TaW2Nb (space group F-43m, no. 216) (using the TaW2Mo cell parameters) was studied in r2SCAN meta-GGA, where its density of states N(E) averaged over approximately EF ± 0.2 eV equals 0.646 states/eV per atom and its ⟨vF⟩ equals 7.232 10⁵ m/s.
Zn2STe (space group R3m, no. 160) (uniaxial strain ε = +0.75% along [0001]) was studied in GGA-PBE, where its unit-cell edge length a equals 4.104 angstrom, its lattice parameter c equals 20.30 angstrom, its ρ equals 4.886 g/cm³, its avg. NN distance rNN equals 2.442 angstrom, its minimum first-shell coordination distance d_min of Zn equals 2.353 angstrom and its d_max from Zn to its first coordination shell equals 2.669 angstrom.
Within WC, FePtNi (space group Imm2, no. 44) is found to have a net spin moment of 1.25 μB/atom.
Within GGA-PBE, hcp cobalt (remark: without LO-TO splitting) is found to have a highest-frequency Γ mode without LO–TO splitting of 233 cm-1.
InGaS2 (space group P-3m1, no. 164) was studied in PBE+D3(BJ), where its wavenumber of the lowest-lying optical phonon at the Brillouin zone centre (negative if imaginary) equals 21.72 cm-1.
ScY2InO6 (space group R3, no. 146) was studied in MACE-MPA-0 (machine-learned potential), where its bulk modulus equals 144 GPa.
Within r2SCAN meta-GGA, ZnCdGeSiO6 (space group R3, no. 146) (uniaxial strain ε = +3% along [0001]) is found to have an effective mass of electrons of 0.28 m_0.
Within GGA-PBE, chalcopyrite copper indium diselenide (space group I-42d, no. 122) (uniaxial strain ε = -3% along [001]) is found to have a wavenumber of the lowest-lying optical phonon at the Brillouin zone centre (negative if imaginary) of 55.20 cm-1.
ZrNb3C4 (space group R-3m, no. 166) (ε_biax = +1.5% in the (0001) plane) was studied in GGA-PBE, where its unit-cell edge length a equals 3.254 angstrom, its lattice parameter c equals 31.14 angstrom, its ρ equals 7.291 g/cm³, its avg. NN distance rNN equals 2.274 angstrom, its minimum first-shell coordination distance d_min of Nb equals 2.264 angstrom and its d_max from Nb to its first coordination shell equals 2.269 angstrom.
Within GGA-PBEsol, VNbN2 (space group P3m1, no. 156) is found to have a density of states N(E) averaged over approximately EF ± 0.2 eV of 0.524 states/eV per atom and a ⟨vF⟩ of 2.739 10⁵ m/s.
Na2CoF4 (space group P2_1/c, no. 14) was studied in PBE+U, where its calculated E_CBM − E_VBM over the mesh k-points only (may exceed the true Eg, taken as 0 if below 0.1 eV) equals 3.44 eV.
Within GGA-PBE, paraelectric lithium niobate (remark: doubtful: it includes the strain energy of another functional's geometry) is found to have a relative total energy (C2/m phase taken as zero) of -6.89 meV per atom.
Sr4AuInN2 (space group Amm2) was studied in GGA-PBEsol, where its d_max from In to its first coordination shell equals 2.870 angstrom.
Within GGA-PBEsol, CoAuCu (space group P3m1, no. 156) is found to have a mean atomic volume of 13.3 Å^3/atom.
Ni9Pt2Pd (space group P4/mmm) was studied in GGA-PBE, where its mean atomic volume equals 12.2 Å^3/atom.
MgZn5O6 (space group Cm) (-1.2% uniaxial strain along [100]) was studied in GGA-PBE, where its d_max from Mg to its first coordination shell equals 1.995 angstrom and its strain averaged over the two transverse directions equals 0.412 %.
Within GGA-PBEsol, rock-salt ZrN (space group Fm-3m) is found to have a density of states N(E) averaged over approximately EF ± 0.2 eV of 0.325 states/eV per atom, a ⟨vF⟩ of 10.39 10⁵ m/s, a shear modulus (VRH average) of 162.6 GPa, a modulus of elasticity (Hill average) of 406.2 GPa, a single-crystal elastic constant C11 of 589.8 GPa and a single-crystal elastic constant C12 of 110.2 GPa. When it is measured, the shear modulus is 159 GPa (NaCl type), the Young's modulus is 392 GPa (polycrystal, sound velocity), the C11 is 471 GPa (295 K, neutron scattering) and the C12 is 88 GPa (295 K, neutron scattering).
ferrotapiolite (iron(II) tantalate) (ferromagnetic) was studied in PBEsol+U, where its net spin moment equals 0.44 μB/atom.
Within WC, Mg2ScNbO6 (space group P4/mmm, no. 123) (remark: doubtful: it includes the strain energy of another functional's geometry) is found to have a heat of formation of -2.51 eV atom⁻¹.
Bi3Sb (space group R3m, no. 160) (ε_biax = +1.5% in the (0001) plane) was studied in GGA-PBEsol, where its E(ε) − E(0) equals 3.707 meV per atom and its average in-plane normal stress (+ tensile, − compressive) equals 1.166 GPa.
Ta2NbSi3C6 (space group P3m1, no. 156) was studied in PET-OMAD-S (machine-learned potential), where its wavenumber of the lowest-lying optical phonon at the Brillouin zone centre (negative if imaginary) equals 52.18 cm-1.
Within rev-vdW-DF2, GeC11 (space group P-6m2, no. 187) is found to have a ρ of 2.736 g/cm³, an avg. NN distance rNN of 1.530 angstrom, a unit-cell edge length a of 2.649 angstrom, a lattice parameter c of 20.44 angstrom and a mean Ge-site bond distance (CN = 3) of 1.530 angstrom.
Within GGA-PBEsol, VMo2N3 (space group R32) is found to have a density of states N(E) averaged over approximately EF ± 0.2 eV of 0.541 states/eV per atom.
Within r2SCAN meta-GGA, GaAlAs2 (space group P3m1, no. 156) is found to have a calculated energy band gap of 1.25 eV.
Within MACE-MPA-0 (machine-learned potential), a freestanding sheet of tin monoxide (both in-plane lattice constants changed by -1.2%) is found to have an E(ε) − E(0) of 1.746 meV per atom and a mean in-plane 2D stress (positive = tensile) of -0.643 N/m.
AlB2-type hafnium diboride was studied in GGA-PBEsol, where its unit-cell edge length a equals 3.129 angstrom, its lattice parameter c equals 3.452 angstrom, its ρ equals 11.36 g/cm³, its avg. NN distance rNN equals 2.037 angstrom, its minimum first-shell coordination distance d_min of Hf equals 2.498 angstrom and its d_max from Hf to its first coordination shell equals 2.498 angstrom. In the lab, it shows a = 3.14, c = 3.48 Å (powder) and a density of 11.21 g/cm³.
InGa4PSb4 (space group R3m, no. 160) (ε_biax = +2% in the (10-10) plane) was studied in PET-OMat-S (machine-learned potential), where its E(ε) − E(0) equals 6.308 meV per atom and its average in-plane normal stress (+ tensile, − compressive) equals 1.685 GPa.
4H-germanium (ε_biax = -3% in the (0001) plane) was studied in rSCAN, where its E(ε) − E(0) equals 25.85 meV per atom and its average in-plane normal stress (+ tensile, − compressive) equals -6.333 GPa.
Within SCAN, TaVO5 (space group Pmn2_1, no. 31) is found to have a calculated energy band gap of 1.94 eV.
Ga3As2Sb (space group P3m1) (on the lattice of In3As2Sb) was studied in GGA-PBEsol, where its single-crystal elastic constant C44 equals 24.51 GPa.
Within GGA-PBEsol, NbWAs2P2 (space group Cm) (+3% uniaxial strain along [001]) is found to have a calculated energy band gap of 0.00 eV.
Within PBE+D3(BJ), AsAlB2N4 (space group P3m1) is found to have a density of states N(E) averaged over approximately EF ± 0.4 eV of 0.257 states/eV per atom.